Relaxed structures from a DFT study of Cu on Nb's site in LiNbO3 (R3c)

They can include metastable forms and reference structures, such as a clean host or a free molecule. Learned potentials proposed many of the starting structures, and made any amorphous part.

A periodic cell (CuLi16Nb15O48, charge +4), relaxed in DD-RSH-CAM with forces of up to 0.28 eV/Å left:
80
Lattice="-5.1376 -8.8986 0 -10.2753 0 0 -5.1376 -2.9662 -9.2559" pbc="T T T"
Li -10.213 -2.972 -9.186
Li -12.74 -7.435 -9.134
Nb -12.807 -10.394 -8.554
Nb -15.552 -6.157 -8.573
Nb -10.273 -5.921 -8.595
Nb -17.992 -10.352 -8.545
O -14.205 -4.725 -8.463
O -6.562 -2.882 -7.783
O -9.423 -10.6 -7.735
O -9.225 -7.16 -7.659
O -14.413 -10.699 -7.634
O -12.198 -8.953 -7.581
O -17.43 -8.824 -7.647
O -14.455 -7.292 -7.61
O -11.858 -6.29 -7.649
O -9.752 -4.425 -7.635
O -11.893 -2.734 -7.626
O -6.738 -6.013 -7.48
Li -10.23 -8.77 -7.185
Li -12.653 -4.596 -7.121
Li -7.8 -4.354 -7.035
Li -15.433 -8.932 -6.879
Cu -5.147 -2.866 -6.74
Nb -12.881 -7.46 -6.195
Nb -7.711 -7.371 -6.213
Nb -10.318 -2.924 -6.24
O -13.436 -5.89 -5.366
O -11.401 -4.235 -5.394
O -5.892 -3.857 -5.381
O -3.936 -2.93 -5.355
O -16.031 -10.336 -5.34
O -13.88 -8.733 -5.315
O -8.809 -8.688 -5.337
O -16.408 -7.655 -5.323
O -11.228 -7.724 -5.316
Li -10.324 -5.894 -5.342
O -8.329 -5.861 -5.292
O -8.699 -3.249 -5.317
Li -7.736 -10.336 -4.572
Li -15.373 -5.926 -4.558
O -5.141 -2.952 -4.596
Li -8.037 -1.554 -4.559
Nb -15.452 -8.873 -3.883
Nb -10.11 -8.662 -3.856
Nb -12.752 -4.574 -3.865
Nb -7.896 -4.426 -3.82
O -11.843 -9.084 -3.097
O -6.701 -5.639 -3.091
O -4.144 -4.775 -3.054
O -12.313 -2.945 -3.106
O -6.784 -9.152 -3.009
O -14.85 -7.369 -3.023
O -7.214 -2.882 -2.991
O -9.287 -1.257 -2.987
O -4.151 -1.192 -3.049
O -9.494 -7.277 -2.895
O -11.803 -5.795 -2.937
O -9.398 -4.563 -2.836
Li -5.121 -2.999 -2.442
Li -10.419 -2.822 -2.421
Li -7.556 -7.42 -2.29
Li -12.956 -7.319 -2.285
Nb -7.546 -1.266 -1.751
Nb -5.159 -5.885 -1.621
Nb -2.605 -1.493 -1.593
Nb -10.239 -5.976 -1.504
O -13.402 -8.739 -0.822
O -6.214 -7.197 -0.785
O -3.635 -2.804 -0.756
O -11.271 -1.816 -0.752
O -8.315 -8.889 -0.672
O -13.836 -6.148 -0.699
O -5.789 -4.391 -0.732
O -6.085 -1.659 -0.72
O -11.256 -7.214 -0.63
O -8.655 -6.126 -0.582
O -10.967 -4.438 -0.635
O -8.697 -2.51 -0.385
Li -15.42 -8.936 -0.318
Li -2.761 -4.506 -0.066

A periodic cell (CuLi16Nb15O48, charge +4), relaxed in DD-RSH-CAM with forces of up to 0.19 eV/Å left:
80
Lattice="-5.1376 -8.8986 0 -10.2753 0 0 -5.1376 -2.9662 -9.2559" pbc="T T T"
Li -12.772 -7.286 -9.2
Li -10.28 -2.979 -9.173
Nb -12.99 -10.221 -8.681
Nb -15.54 -6.169 -8.574
Nb -10.264 -5.934 -8.587
Nb -18.011 -10.353 -8.54
O -14.178 -4.74 -8.461
O -9.358 -10.637 -7.752
O -9.226 -7.171 -7.65
O -6.803 -2.95 -7.685
O -11.849 -2.736 -7.665
O -14.481 -10.637 -7.648
O -12.191 -9.011 -7.554
O -17.406 -8.802 -7.65
O -14.452 -7.299 -7.619
O -11.86 -6.303 -7.647
O -9.765 -4.442 -7.602
O -6.73 -6.031 -7.494
Li -10.232 -8.839 -7.211
Li -12.609 -4.574 -7.172
Li -7.906 -4.474 -6.958
Li -15.452 -8.922 -6.871
Cu -5.118 -3.031 -6.748
Nb -12.866 -7.468 -6.185
Nb -7.688 -7.404 -6.225
Nb -10.331 -2.896 -6.239
Li -10.319 -5.87 -5.418
O -11.442 -4.2 -5.408
O -16.057 -10.326 -5.32
O -13.883 -8.744 -5.307
O -8.788 -8.708 -5.339
O -16.396 -7.655 -5.31
O -11.207 -7.724 -5.315
O -13.429 -5.941 -5.334
O -8.295 -5.851 -5.331
O -8.704 -3.231 -5.339
O -5.902 -3.993 -5.218
O -3.85 -3.151 -5.181
O -5.11 -3.022 -4.557
Li -8.037 -1.545 -4.569
Li -2.624 -1.47 -4.555
Li -5.112 -5.908 -4.536
Nb -15.441 -8.873 -3.882
Nb -10.089 -8.655 -3.858
Nb -12.799 -4.491 -3.888
Nb -7.839 -4.432 -3.845
O -11.822 -9.094 -3.113
O -6.771 -9.151 -2.986
O -14.864 -7.368 -3
O -11.807 -5.776 -2.958
O -6.718 -5.674 -3.034
O -4.133 -4.78 -3.012
O -12.289 -2.945 -3.037
O -7.202 -2.88 -2.977
O -9.273 -1.252 -2.981
O -4.132 -1.182 -3.043
O -9.473 -7.266 -2.907
O -9.372 -4.551 -2.904
Li -5.1 -3.003 -2.48
Li -7.53 -7.405 -2.355
Li -10.364 -2.822 -2.421
Li -12.978 -7.296 -2.298
Nb -7.513 -1.259 -1.769
Nb -10.343 -5.932 -1.624
Nb -5.174 -5.895 -1.593
Nb -2.592 -1.457 -1.557
O -13.371 -8.724 -0.843
O -8.354 -8.846 -0.677
O -11.231 -7.176 -0.678
O -6.204 -7.225 -0.733
O -13.832 -6.141 -0.7
O -10.958 -4.384 -0.687
O -5.791 -4.388 -0.72
O -3.617 -2.781 -0.726
O -11.27 -1.723 -0.672
O -6.08 -1.655 -0.705
O -8.665 -6.026 -0.617
Li -15.304 -8.877 -0.431
O -8.695 -2.507 -0.402
Li -2.743 -4.496 -0.08

A periodic cell (CuLi16Nb15O48, charge -1, net moment 1 μB), relaxed in DD-RSH-CAM with forces of up to 0.18 eV/Å left:
80
Lattice="-5.1376 -8.8986 0 -10.2753 0 0 -5.1376 -2.9662 -9.2559" pbc="T T T"
Li -5.141 -2.943 -9.169
Nb -18.002 -10.389 -8.533
Nb -12.824 -10.417 -8.539
Nb -15.403 -5.924 -8.531
Nb -10.277 -5.909 -8.542
O -14.465 -10.626 -7.671
O -17.382 -8.868 -7.659
O -12.204 -8.896 -7.663
O -14.394 -7.238 -7.67
O -9.248 -7.218 -7.686
O -11.879 -6.193 -7.657
O -6.745 -6.179 -7.653
O -9.656 -4.418 -7.658
O -11.82 -2.77 -7.685
O -6.678 -2.781 -7.661
O -9.321 -10.644 -7.623
O -14.81 -4.434 -7.63
Li -10.197 -8.885 -7.062
Li -15.427 -8.919 -6.963
Li -12.9 -4.368 -6.877
Li -7.589 -4.42 -6.886
Cu -5.128 -3.063 -6.394
Nb -12.854 -7.445 -6.243
Nb -7.724 -7.415 -6.231
Nb -10.275 -2.958 -6.233
O -16.046 -10.348 -5.357
O -13.874 -8.735 -5.37
O -8.756 -8.731 -5.384
O -11.226 -7.769 -5.364
O -11.284 -4.254 -5.376
O -10.974 -10.486 -5.278
O -16.377 -7.655 -5.34
O -13.433 -5.968 -5.328
O -8.341 -5.923 -5.35
O -6.202 -4.283 -5.337
O -13.795 -3.297 -5.336
O -8.676 -3.183 -5.33
Li -5.146 -5.873 -4.705
Li -2.672 -1.548 -4.747
Li -10.279 -5.81 -4.553
Li -7.788 -1.502 -4.595
Nb -12.907 -4.366 -3.982
Nb -7.585 -4.422 -3.979
Nb -15.429 -8.883 -3.915
Nb -10.257 -8.854 -3.886
O -11.792 -5.697 -3.077
O -9.283 -4.694 -3.051
O -9.256 -1.287 -3.053
O -4.141 -1.301 -3.06
O -11.882 -9.107 -3.008
O -6.757 -9.112 -3.017
O -14.794 -7.391 -3.033
O -9.621 -7.385 -3.02
O -6.679 -5.748 -3.021
O -4.182 -4.7 -3.008
O -12.232 -2.904 -3.037
O -7.079 -2.905 -3.026
Li -10.235 -2.996 -2.394
Li -7.699 -7.373 -2.268
Li -12.791 -7.324 -2.32
Li -5.125 -2.957 -2.316
Nb -10.28 -5.863 -1.637
Nb -5.15 -5.925 -1.606
Nb -7.712 -1.464 -1.599
Nb -2.552 -1.485 -1.609
O -11.31 -7.175 -0.753
O -13.469 -8.862 -0.708
O -8.323 -8.864 -0.731
O -6.162 -7.226 -0.729
O -13.817 -6.171 -0.696
O -8.672 -6.159 -0.711
O -10.895 -4.37 -0.723
O -5.753 -4.41 -0.728
O -8.717 -2.756 -0.718
O -3.59 -2.765 -0.74
O -11.238 -1.701 -0.693
O -6.094 -1.706 -0.706
Li -10.288 -8.83 -0.023
Li -7.712 -4.472 -0.032
Li -2.572 -4.451 -0.008

A periodic cell (CuLi16Nb15O48, charge +1, net moment 1 μB), relaxed in DD-RSH-CAM with forces of up to 0.10 eV/Å left:
80
Lattice="-5.1376 -8.8986 0 -10.2753 0 0 -5.1376 -2.9662 -9.2559" pbc="T T T"
Li -7.731 -7.449 -9.239
Nb -18.036 -10.397 -8.564
Nb -15.415 -5.983 -8.55
Nb -10.252 -5.924 -8.553
Nb -12.873 -10.391 -8.525
O -9.405 -10.706 -7.759
O -14.508 -10.605 -7.658
O -17.432 -8.893 -7.65
O -14.382 -7.247 -7.657
O -9.26 -7.237 -7.679
O -11.886 -6.235 -7.67
O -6.749 -6.206 -7.665
O -14.743 -4.479 -7.67
O -6.808 -2.879 -7.723
O -11.879 -2.791 -7.687
O -12.191 -8.941 -7.587
O -9.718 -4.426 -7.629
Li -10.218 -8.883 -7.191
Li -12.785 -4.559 -7.115
Li -15.434 -8.891 -6.94
Li -7.748 -4.472 -6.906
Cu -5.32 -3.169 -6.686
Nb -12.828 -7.43 -6.217
Nb -7.716 -7.428 -6.234
Nb -10.346 -2.907 -6.244
O -16.067 -10.306 -5.355
O -13.425 -5.871 -5.354
O -8.369 -5.923 -5.379
O -6.276 -4.284 -5.426
O -11.488 -4.162 -5.37
O -13.869 -8.707 -5.35
O -8.738 -8.706 -5.319
O -11.227 -7.751 -5.313
O -16.372 -7.638 -5.344
O -8.78 -3.2 -5.322
O -4.152 -2.565 -5.225
O -5.215 -1.857 -5.198
Li -5.145 -5.812 -4.73
Li -10.153 -5.803 -4.61
Li -7.609 -10.215 -4.464
Li -7.968 -1.514 -4.495
Nb -7.601 -4.449 -4.018
Nb -15.399 -8.841 -3.912
Nb -10.179 -8.798 -3.834
Nb -12.751 -4.57 -3.827
O -11.837 -9.196 -3.107
O -6.662 -5.741 -3.057
O -9.321 -4.746 -3.07
O -4.182 -4.66 -3.102
O -7.106 -2.921 -3.075
O -9.257 -1.273 -3.058
O -6.734 -9.131 -3.021
O -14.769 -7.371 -3.018
O -11.805 -5.831 -2.988
O -12.251 -2.96 -3.047
O -4.078 -1.239 -2.969
O -9.573 -7.366 -2.934
Li -10.226 -2.976 -2.397
Li -7.607 -7.407 -2.276
Li -5.106 -2.958 -2.34
Li -12.821 -7.46 -2.222
Nb -10.188 -5.888 -1.558
Nb -5.151 -5.918 -1.621
Nb -7.682 -1.519 -1.627
Nb -2.554 -1.48 -1.561
O -13.411 -8.852 -0.801
O -8.318 -8.852 -0.717
O -11.258 -7.181 -0.717
O -6.163 -7.2 -0.739
O -13.8 -6.159 -0.728
O -10.884 -4.388 -0.726
O -5.74 -4.402 -0.743
O -8.692 -2.777 -0.727
O -3.557 -2.78 -0.69
O -11.194 -1.709 -0.717
O -6.073 -1.731 -0.722
O -8.608 -6.119 -0.641
Li -15.364 -8.905 -0.175
Li -10.316 -8.862 -0.026
Li -7.654 -4.413 0

A periodic cell (CuLi16Nb15O48, charge +4, net moment 4 μB), relaxed in HSE06 with forces of up to 0.22 eV/Å left:
80
Lattice="-5.1376 -8.8986 0 -10.2753 0 0 -5.1376 -2.9662 -9.2559" pbc="T T T"
Li -10.305 -2.994 -9.211
Nb -12.962 -10.208 -8.678
Nb -15.464 -6.118 -8.633
Nb -10.268 -5.919 -8.571
Nb -18.023 -10.343 -8.529
O -9.411 -10.463 -7.751
O -14.496 -10.6 -7.662
O -17.373 -8.794 -7.651
O -14.412 -7.294 -7.66
O -14.41 -4.573 -7.732
O -12.179 -8.974 -7.562
O -9.213 -7.164 -7.641
O -11.869 -6.27 -7.639
O -6.677 -6.025 -7.557
O -9.745 -4.402 -7.622
O -6.835 -2.852 -7.65
O -11.901 -2.748 -7.624
Li -10.241 -8.791 -7.125
Cu -5.131 -3.062 -7.088
Li -12.608 -4.559 -7.006
Li -7.886 -4.498 -7.009
Li -15.448 -8.892 -6.912
Nb -12.864 -7.454 -6.2
Nb -7.689 -7.421 -6.216
Nb -10.306 -2.887 -6.24
O -8.275 -5.814 -5.36
O -11.389 -4.229 -5.372
O -16.096 -10.314 -5.341
O -13.871 -8.75 -5.327
O -8.773 -8.682 -5.315
O -11.201 -7.722 -5.319
O -16.354 -7.618 -5.318
O -13.446 -5.901 -5.339
Li -10.28 -5.903 -5.302
O -5.875 -3.903 -5.332
O -8.68 -3.187 -5.337
O -3.884 -3.019 -5.296
O -5.03 -3.175 -4.627
Li -7.756 -10.281 -4.519
Li -15.309 -6.064 -4.508
Li -7.933 -1.506 -4.482
Nb -15.443 -8.895 -3.917
Nb -10.185 -8.694 -3.793
Nb -12.722 -4.545 -3.848
Nb -7.87 -4.434 -3.849
O -11.859 -9.129 -3.087
O -6.697 -5.67 -3.086
O -7.14 -2.884 -3.058
O -4.136 -1.243 -3.051
O -6.783 -9.142 -2.998
O -14.84 -7.4 -2.993
O -11.811 -5.86 -2.964
O -4.133 -4.763 -3.043
O -12.248 -2.962 -3.026
O -9.293 -1.275 -3.001
O -9.5 -7.291 -2.881
O -9.416 -4.581 -2.93
Li -7.548 -7.392 -2.398
Li -12.933 -7.472 -2.309
Li -10.299 -2.867 -2.342
Li -5.149 -2.894 -2.298
Nb -10.332 -5.95 -1.569
Nb -5.141 -5.866 -1.613
Nb -7.683 -1.468 -1.608
Nb -2.586 -1.46 -1.562
Li -15.401 -8.826 -0.769
O -13.441 -8.809 -0.765
O -6.218 -7.202 -0.768
O -8.358 -8.849 -0.673
O -11.243 -7.231 -0.661
O -13.799 -6.13 -0.73
O -11.017 -4.403 -0.691
O -5.787 -4.372 -0.729
O -3.596 -2.793 -0.727
O -8.742 -2.744 -0.698
O -11.225 -1.669 -0.672
O -6.075 -1.691 -0.707
O -8.657 -5.995 -0.635
Li -2.692 -4.466 -0.025
Li -7.662 -4.288 -0.025

A periodic cell (CuLi16Nb15O48, charge +3, net moment 1 μB), relaxed in HSE06 with forces of up to 0.16 eV/Å left:
80
Lattice="-5.1376 -8.8986 0 -10.2753 0 0 -5.1376 -2.9662 -9.2559" pbc="T T T"
Li -12.791 -7.378 -9.241
Li -10.286 -2.971 -9.234
Nb -15.467 -6.112 -8.629
Nb -10.277 -5.901 -8.568
Nb -12.85 -10.378 -8.54
Nb -18.002 -10.327 -8.537
O -14.447 -4.564 -7.802
O -9.388 -10.399 -7.746
O -17.354 -8.788 -7.654
O -14.422 -7.3 -7.657
O -9.204 -7.157 -7.664
O -9.716 -4.383 -7.651
O -6.771 -2.844 -7.745
O -14.509 -10.604 -7.648
O -12.195 -8.904 -7.607
O -11.872 -6.234 -7.648
O -6.682 -6.02 -7.553
O -11.918 -2.752 -7.618
Li -10.246 -8.747 -7.134
Li -7.817 -4.417 -7.09
Li -12.654 -4.559 -7.003
Cu -5.094 -2.96 -6.992
Li -15.436 -8.911 -6.93
Nb -12.876 -7.461 -6.224
Nb -7.696 -7.406 -6.221
Nb -10.304 -2.889 -6.248
O -13.451 -5.891 -5.361
O -8.284 -5.818 -5.35
O -11.386 -4.234 -5.383
O -16.093 -10.318 -5.339
O -13.872 -8.748 -5.334
O -8.776 -8.681 -5.338
O -11.21 -7.735 -5.336
O -16.356 -7.615 -5.328
O -5.867 -3.952 -5.3
O -8.682 -3.192 -5.333
O -3.913 -3.003 -5.306
Li -10.291 -5.895 -5.101
O -5.061 -3.165 -4.621
Li -7.747 -10.278 -4.527
Li -15.306 -6.054 -4.518
Li -7.955 -1.513 -4.47
Nb -15.449 -8.883 -3.911
Nb -12.721 -4.563 -3.855
Nb -10.203 -8.699 -3.812
Nb -7.869 -4.439 -3.848
O -11.867 -9.132 -3.09
O -6.7 -5.671 -3.085
O -4.14 -4.75 -3.051
O -12.251 -2.953 -3.058
O -7.149 -2.885 -3.061
O -4.144 -1.249 -3.081
O -6.796 -9.121 -3.02
O -14.819 -7.385 -3.018
O -11.8 -5.852 -2.989
O -9.297 -1.279 -3.014
O -9.523 -7.285 -2.924
O -9.424 -4.596 -2.937
Li -12.906 -7.448 -2.288
Li -7.594 -7.39 -2.284
Li -10.328 -2.867 -2.35
Li -5.153 -2.92 -2.286
Nb -5.14 -5.877 -1.616
Nb -7.703 -1.468 -1.6
Nb -2.597 -1.464 -1.591
Nb -10.258 -5.959 -1.512
O -13.469 -8.822 -0.752
O -6.198 -7.195 -0.774
O -8.372 -8.848 -0.729
O -11.257 -7.251 -0.679
O -13.782 -6.128 -0.745
O -11.008 -4.415 -0.684
O -5.775 -4.373 -0.734
O -8.73 -2.765 -0.702
O -3.606 -2.788 -0.744
O -11.233 -1.706 -0.72
O -6.082 -1.682 -0.715
O -8.648 -6.073 -0.645
Li -15.45 -8.837 -0.533
Li -2.694 -4.461 -0.049

A periodic cell (CuLi16Nb15O48, charge +3, net moment 3 μB), relaxed in HSE06 with forces of up to 0.19 eV/Å left:
80
Lattice="-5.1376 -8.8986 0 -10.2753 0 0 -5.1376 -2.9662 -9.2559" pbc="T T T"
Li -12.805 -7.361 -9.244
Li -10.271 -2.979 -9.245
Nb -17.976 -10.357 -8.565
Nb -12.859 -10.354 -8.558
Nb -15.438 -5.969 -8.572
Nb -10.283 -5.903 -8.572
O -14.586 -4.412 -7.844
O -14.49 -10.61 -7.65
O -9.417 -10.471 -7.743
O -9.221 -7.163 -7.659
O -6.762 -2.874 -7.731
O -12.192 -8.914 -7.598
O -17.378 -8.825 -7.649
O -14.398 -7.23 -7.645
O -11.882 -6.214 -7.649
O -6.718 -6.05 -7.577
O -9.718 -4.385 -7.647
O -11.918 -2.764 -7.615
Li -10.245 -8.746 -7.111
Li -7.836 -4.445 -7.08
Li -15.427 -8.886 -6.953
Li -12.75 -4.546 -7.043
Cu -5.108 -3.017 -7.013
Nb -12.877 -7.44 -6.223
Nb -7.698 -7.405 -6.23
Nb -10.306 -2.909 -6.236
O -8.281 -5.818 -5.35
O -11.378 -4.242 -5.372
O -16.088 -10.322 -5.345
O -13.867 -8.735 -5.339
O -8.782 -8.683 -5.346
O -11.198 -7.713 -5.346
O -16.357 -7.616 -5.338
O -13.442 -5.876 -5.341
O -5.885 -3.947 -5.296
O -8.678 -3.197 -5.334
O -3.941 -2.983 -5.314
Li -10.279 -5.902 -5.15
O -5.052 -3.189 -4.601
Li -7.734 -10.272 -4.537
Li -15.314 -6.062 -4.516
Li -7.948 -1.5 -4.481
Nb -15.448 -8.887 -3.909
Nb -10.198 -8.681 -3.811
Nb -12.714 -4.583 -3.837
Nb -7.87 -4.443 -3.844
O -11.861 -9.128 -3.117
O -6.702 -5.674 -3.074
O -12.26 -2.955 -3.074
O -7.127 -2.888 -3.08
O -4.14 -1.248 -3.08
O -6.801 -9.115 -3.033
O -14.82 -7.383 -3.022
O -4.136 -4.754 -3.037
O -9.297 -1.281 -3.02
O -9.529 -7.281 -2.902
O -11.799 -5.856 -2.944
O -9.42 -4.595 -2.925
Li -12.904 -7.481 -2.301
Li -7.598 -7.392 -2.294
Li -10.344 -2.867 -2.317
Li -5.149 -2.926 -2.293
Nb -5.138 -5.891 -1.603
Nb -7.699 -1.496 -1.61
Nb -2.612 -1.467 -1.606
Nb -10.266 -5.911 -1.484
O -13.432 -8.812 -0.786
O -6.186 -7.221 -0.766
O -11.232 -1.721 -0.767
O -8.366 -8.855 -0.72
O -13.786 -6.127 -0.719
O -5.785 -4.389 -0.722
O -8.692 -2.789 -0.737
O -3.604 -2.795 -0.744
O -6.064 -1.686 -0.723
O -11.246 -7.238 -0.642
O -8.628 -6.083 -0.628
O -10.964 -4.395 -0.648
Li -15.404 -8.911 -0.497
Li -2.658 -4.449 -0.042

A periodic cell (CuLi16Nb15O48, charge +1, net moment 3 μB), relaxed in HSE06 with forces of up to 0.21 eV/Å left:
80
Lattice="-5.1376 -8.8986 0 -10.2753 0 0 -5.1376 -2.9662 -9.2559" pbc="T T T"
Li -7.721 -7.428 -9.253
Li -12.818 -7.425 -9.248
Nb -15.375 -5.95 -8.554
Nb -10.276 -5.928 -8.558
Nb -18.063 -10.401 -8.539
Nb -12.892 -10.399 -8.518
O -9.432 -10.659 -7.745
O -14.567 -10.568 -7.657
O -17.41 -8.863 -7.655
O -14.387 -7.295 -7.673
O -9.263 -7.223 -7.661
O -11.9 -6.208 -7.672
O -14.606 -4.518 -7.739
O -9.725 -4.392 -7.658
O -6.916 -2.877 -7.716
O -11.91 -2.796 -7.659
O -12.181 -8.905 -7.623
O -6.733 -6.123 -7.637
Li -10.258 -8.859 -7.131
Li -12.783 -4.547 -7.068
Li -15.423 -8.887 -6.963
Li -7.863 -4.435 -7.023
Cu -5.247 -3.171 -6.71
Nb -7.67 -7.406 -6.26
Nb -12.852 -7.447 -6.241
Nb -10.338 -2.901 -6.244
O -11.203 -7.768 -5.359
O -13.432 -5.884 -5.365
O -8.316 -5.841 -5.392
O -6.073 -4.349 -5.413
O -11.454 -4.183 -5.364
O -8.723 -3.195 -5.358
O -16.076 -10.299 -5.339
O -13.857 -8.744 -5.348
O -8.698 -8.651 -5.304
O -16.336 -7.621 -5.349
O -3.755 -2.535 -5.083
O -4.969 -2.031 -5.095
Li -10.246 -5.945 -4.672
Li -15.324 -5.891 -4.618
Li -7.589 -10.136 -4.503
Li -7.926 -1.548 -4.507
Nb -15.397 -8.858 -3.908
Nb -10.188 -8.82 -3.862
Nb -12.781 -4.522 -3.851
Nb -7.776 -4.492 -3.922
O -11.867 -9.209 -3.144
O -9.396 -4.675 -3.055
O -4.233 -4.65 -3.123
O -7.077 -2.937 -3.136
O -9.265 -1.303 -3.061
O -6.737 -9.108 -3.012
O -14.765 -7.343 -3.041
O -9.618 -7.32 -3.008
O -11.857 -5.823 -3.002
O -6.736 -5.752 -3.031
O -12.239 -2.958 -3.002
O -4.099 -1.209 -2.903
Li -5.136 -2.966 -2.379
Li -10.288 -2.937 -2.284
Li -12.864 -7.451 -2.246
Li -7.666 -7.407 -2.232
Nb -5.159 -5.92 -1.615
Nb -7.691 -1.516 -1.639
Nb -2.564 -1.472 -1.552
Nb -10.273 -5.933 -1.531
O -13.445 -8.862 -0.797
O -8.691 -2.836 -0.793
O -8.347 -8.826 -0.73
O -11.283 -7.252 -0.707
O -6.154 -7.216 -0.734
O -13.793 -6.15 -0.736
O -8.636 -6.113 -0.704
O -10.94 -4.408 -0.722
O -5.756 -4.389 -0.744
O -3.543 -2.788 -0.671
O -11.171 -1.691 -0.721
O -6.07 -1.715 -0.742
Li -15.391 -8.877 -0.204
Li -5.181 -0.002 -0.003

A periodic cell (CuLi16Nb15O48, net moment 2 μB), relaxed in HSE06 with forces of up to 0.18 eV/Å left:
80
Lattice="-5.1376 -8.8986 0 -10.2753 0 0 -5.1376 -2.9662 -9.2559" pbc="T T T"
Li -12.799 -7.404 -9.252
Li -17.979 -7.434 -9.239
Nb -18.042 -10.39 -8.566
Nb -12.883 -10.399 -8.521
Nb -15.392 -5.964 -8.547
Nb -10.254 -5.926 -8.545
O -9.399 -10.687 -7.752
O -14.559 -10.57 -7.661
O -17.402 -8.877 -7.655
O -14.394 -7.305 -7.667
O -9.274 -7.262 -7.675
O -11.898 -6.216 -7.672
O -6.759 -6.171 -7.664
O -14.635 -4.538 -7.705
O -6.895 -2.881 -7.747
O -11.874 -2.802 -7.713
O -12.171 -8.92 -7.602
O -9.696 -4.422 -7.627
Li -10.233 -8.917 -7.143
Li -12.779 -4.538 -7.097
Li -15.442 -8.884 -6.962
Li -7.733 -4.472 -6.929
Cu -5.284 -3.197 -6.648
Nb -10.342 -2.894 -6.257
Nb -12.843 -7.445 -6.238
Nb -7.704 -7.409 -6.241
O -16.089 -10.292 -5.355
O -13.452 -5.888 -5.367
O -8.407 -5.91 -5.387
O -6.267 -4.332 -5.401
O -11.51 -4.149 -5.394
O -13.861 -8.745 -5.347
O -8.7 -8.691 -5.305
O -11.219 -7.772 -5.337
O -16.349 -7.609 -5.339
O -8.767 -3.177 -5.328
O -3.907 -2.505 -5.09
O -5.082 -1.911 -5.082
Li -5.129 -5.827 -4.71
Li -10.157 -5.859 -4.558
Li -7.609 -10.193 -4.49
Li -7.94 -1.524 -4.493
Nb -7.59 -4.459 -4.04
Nb -15.4 -8.847 -3.912
Nb -10.194 -8.829 -3.858
Nb -12.787 -4.533 -3.861
O -11.874 -9.194 -3.122
O -9.36 -4.728 -3.084
O -4.223 -4.649 -3.109
O -7.093 -2.921 -3.077
O -9.275 -1.303 -3.061
O -6.747 -9.115 -3.016
O -14.749 -7.364 -3.026
O -9.579 -7.352 -2.992
O -11.847 -5.825 -3.03
O -6.695 -5.774 -3.039
O -12.245 -2.953 -3.025
O -4.109 -1.226 -2.896
Li -10.231 -3.003 -2.381
Li -5.117 -2.953 -2.354
Li -7.654 -7.403 -2.265
Li -12.802 -7.449 -2.225
Nb -10.198 -5.87 -1.588
Nb -5.16 -5.922 -1.621
Nb -7.695 -1.524 -1.627
Nb -2.554 -1.468 -1.554
O -13.448 -8.858 -0.802
O -11.268 -7.204 -0.76
O -8.694 -2.831 -0.765
O -8.35 -8.827 -0.735
O -6.148 -7.217 -0.727
O -13.788 -6.142 -0.738
O -8.606 -6.098 -0.687
O -10.926 -4.386 -0.745
O -5.757 -4.393 -0.746
O -3.549 -2.79 -0.676
O -11.181 -1.679 -0.702
O -6.076 -1.712 -0.716
Li -15.383 -8.884 -0.098
Li -10.34 -8.844 -0.052

A periodic cell (CuLi16Nb15O48, charge +4, net moment 2 μB), relaxed in DD-RSH-CAM with forces of up to 0.13 eV/Å left:
80
Lattice="-5.1376 -8.8986 0 -10.2753 0 0 -5.1376 -2.9662 -9.2559" pbc="T T T"
Li -10.317 -3.002 -9.217
Nb -12.985 -10.209 -8.684
Nb -15.453 -6.128 -8.633
Nb -10.273 -5.923 -8.577
Nb -18.009 -10.335 -8.541
O -9.39 -10.468 -7.79
O -14.495 -10.612 -7.66
O -14.398 -7.284 -7.659
O -14.412 -4.594 -7.713
O -6.881 -2.928 -7.701
O -12.184 -9.018 -7.552
O -17.391 -8.795 -7.645
O -9.208 -7.145 -7.644
O -11.856 -6.294 -7.641
O -6.66 -6.058 -7.564
O -9.778 -4.412 -7.618
O -11.892 -2.727 -7.629
Li -10.234 -8.787 -7.178
Li -12.596 -4.574 -7.026
Li -7.911 -4.535 -7.032
Cu -5.105 -3.009 -7
Li -15.452 -8.888 -6.905
Nb -12.858 -7.463 -6.199
Nb -7.684 -7.423 -6.219
Nb -10.317 -2.884 -6.247
Li -10.277 -5.896 -5.376
O -8.255 -5.809 -5.373
O -11.412 -4.21 -5.383
O -16.077 -10.318 -5.335
O -13.88 -8.733 -5.321
O -8.773 -8.654 -5.31
O -11.206 -7.734 -5.32
O -16.365 -7.64 -5.315
O -13.415 -5.924 -5.334
O -5.877 -3.835 -5.291
O -8.704 -3.208 -5.339
O -3.895 -3.024 -5.234
O -5.025 -3.178 -4.574
Li -7.757 -10.252 -4.491
Li -15.292 -6.095 -4.493
Li -7.97 -1.517 -4.475
Nb -15.442 -8.898 -3.917
Nb -10.189 -8.681 -3.788
Nb -12.719 -4.539 -3.848
Nb -7.874 -4.436 -3.85
O -11.839 -9.137 -3.078
O -6.695 -5.651 -3.089
O -4.121 -4.791 -3.06
O -7.167 -2.882 -3.066
O -4.121 -1.211 -3.056
O -6.771 -9.156 -2.997
O -14.861 -7.405 -2.991
O -11.806 -5.835 -2.957
O -12.257 -2.973 -3.007
O -9.286 -1.264 -3.008
O -9.513 -7.29 -2.866
O -9.402 -4.593 -2.923
Li -7.544 -7.393 -2.407
Li -12.942 -7.471 -2.308
Li -10.28 -2.87 -2.348
Li -5.158 -2.861 -2.276
Nb -10.334 -5.945 -1.573
Nb -5.141 -5.863 -1.619
Nb -7.693 -1.478 -1.61
Nb -2.571 -1.456 -1.558
Li -15.375 -8.787 -0.752
O -13.427 -8.816 -0.775
O -6.222 -7.175 -0.771
O -8.337 -8.845 -0.683
O -11.253 -7.211 -0.667
O -13.806 -6.135 -0.741
O -10.993 -4.402 -0.687
O -5.764 -4.37 -0.732
O -3.601 -2.763 -0.721
O -8.748 -2.741 -0.719
O -11.228 -1.667 -0.66
O -6.094 -1.712 -0.707
O -8.676 -6.009 -0.623
Li -7.658 -4.277 -0.05
Li -2.695 -4.462 -0.034
